Calculated properties

Formula	Space group	System	lab value	Method	Volume [Å³ per atom]
tetragonal PtRbCsH₄	#119	uniaxial strain ε = -1% along [100]	-	PBEsol	21.8
K2PtI6	P4/mnc	-	volume = 37.90 Å³/atom (diffraction)	PBEsol	36.3
rhombohedral V₃Sb₂	#166	-	-	PBEsol	17.3
orthorhombic Mo₅AlTi	#42	1.5 GPa	-	PBEsol	15.2
trigonal Al₅Ru	#164	-	-	r2SCAN	15.3
monoclinic AlCd₂AgS₄	#5	-	-	SevenNet-0 (machine-learned potential)	23.9
alpha-ZrSi	#62	-	volume = 17.41 Å³/atom (diffraction)	MACE-MPA-0 (machine-learned potential)	17.6
orthorhombic Pt₃V₄Ti	#65	-	-	PBEsol	14.0
Ba2CoPtN	P4/mmm	at 4 GPa	-	r2SCAN+rVV10	21.5
TiAl3-type InPd₃	-	-	-	PET-OMat-S (machine-learned potential)	16.4
hexagonal YCaSe₂	#194	-	-	SevenNet-l3i5 (machine-learned potential)	25.4
orthorhombic AgCuNi₁₂Zn₂	#65	-	-	PBEsol	11.1